AlGaN₂ [#26] (uniaxially strained by -1% along [010]) was studied in r2SCAN, where its lowest ω_opt(Γ) (< 0 if imaginary) equals 148.8 1/cm, its direction-averaged optical dielectric constant equals 4.746 and its direction-averaged n(0) equals 2.179. In experiments on Al0.5Ga0.5N (alloy, P63mc), the electronic permittivity is 4.4 (film, in the basal plane, infrared ellipsometry).
Within PBE, Ti₃Hf₂O₁₀ [#166] (external pressure of 10 GPa) is found to have a unit-cell parameter a of 3.475 Å, a c-axis length of 41.47 Å, a volumetric mass density of 7.590 g/cc, a mean nearest-neighbor separation of 2.053 Å, a shortest Ti–neighbor distance in the first coordination shell of 1.984 Å and a longest Ti–neighbour distance in the first coordination sphere of 2.104 Å.
Ge₂SbBiSe₅ [#156] was studied in rev-vdW-DF2, where its theoretical min. direct gap equals 0.184 eV.
Within optB86b-vdW, Ta₂RuAlPb₄O₁₂ [#139] is found to have a magnetic moment of 0.05 μB/atom.